Q: What does PBE+D3 give for trigonal In2AlAs3 (space group #156)?
A: The E_f is -0.3 eV per atom.

Task: estimate the PBEsol result for rhombohedral CuSbTe2 (space group #166).
Answer: E_f 0.0 eV per atom

Task: estimate the PBEsol result for HfNbAlC (space group P3m1).
Answer: E_f -0.7 eV per atom

Task: estimate the r2SCAN result for monoclinic SiGe5N8 (space group #9).
Answer: E_f -0.3 eV per atom

Q: What does SevenNet-0 (machine-learned potential) give for hexagonal La2Ge (space group #194)?
A: The E_f is -0.6 eV per atom.

Task: estimate the PBEsol result for cubic Fe6AlBiN2 (space group #225).
Answer: E_f -0.1 eV per atom

Task: estimate the PBE result for tetragonal PbCaTa2O6 (space group #121).
Answer: E_f -2.4 eV per atom

Q: What does PBE+D3(BJ) give for orthorhombic Zr3SnS8 (space group #44)?
A: The E_f is -1.2 eV per atom.

Task: estimate the PET-OMat-S (machine-learned potential) result for trigonal Nb2CN (space group #164) (P-3m1-ordered, unlike-pair fraction 8%).
Answer: E_f -0.8 eV per atom

Measurements on SiO2 (P41212) find a formation enthalpy of -909.5 kJ/mol (α-cristobalite, 298 K).
Q: What does LDA give for low cristobalite (SiO2) (remark: doubtful: it includes the strain energy of another functional's geometry)?
A: The E_f is -3.1 eV per atom.

Q: What does LDA give for trigonal AuNiPdGe (space group #156) (remark: doubtful: it includes the strain energy of another functional's geometry)?
A: The E_f is 0.0 eV per atom.

Q: What does PBE give for tetragonal Li3AuCl4 (space group #139)?
A: The E_f is -1.3 eV per atom.

Q: What does LDA give for tetragonal CuInO2 (space group #99)?
A: The E_f is -1.0 eV per atom.

In experiments on HfTiO4 (orthorhombic alpha-PbO2 type, disordered, Pbcn), the formation enthalpy is -2034 kJ/mol (powder, 298 K, oxide-melt solution calorimetry with tabulated oxide enthalpies).
Task: estimate the SevenNet-l3i5 (machine-learned potential) result for monoclinic HfTiO4 (space group #7) (remark: doubtful).
Answer: E_f -3.3 eV per atom

Task: estimate the PBE result for a sheet of Tl3Ga3S2Se4 (remark: doubtful: it includes the strain energy of another functional's geometry).
Answer: E_f -0.4 eV per atom

Q: What does MACE-MPA-0 (machine-learned potential) give for trigonal CdMnS2 (space group #156)?
A: The E_f is -0.6 eV per atom.

Q: What does r2SCAN+rVV10 give for Re2SeTe3 (space group Imm2) (remark: doubtful: it includes the strain energy of another functional's geometry)?
A: The E_f is 0.1 eV per atom.

Task: estimate the PET-OMat-S (machine-learned potential) result for orthorhombic Cd2MgS2Se (space group #44).
Answer: E_f -0.9 eV per atom

Task: estimate the rev-vdW-DF2 result for trigonal Ca3SnBr8 (space group #156).
Answer: E_f -2.0 eV per atom

Q: What does LAK give for tetragonal NaBiTi2O6 (space group #99) (remark: doubtful: it includes the strain energy of another functional's geometry)?
A: The E_f is -2.7 eV per atom.

Q: What does PBEsol give for trigonal CsTlBr2 (space group #164)?
A: The E_f is -1.4 eV per atom.

Q: What does r2SCAN give for tetragonal SrSc2TiO6 (space group #123)?
A: The E_f is -2.8 eV per atom.

Task: estimate the PBE result for monoclinic Co8GeSi7 (space group #6).
Answer: E_f -0.5 eV per atom

Q: What does PBE give for V10CoBiSb4 (space group I422)?
A: The E_f is 0.0 eV per atom.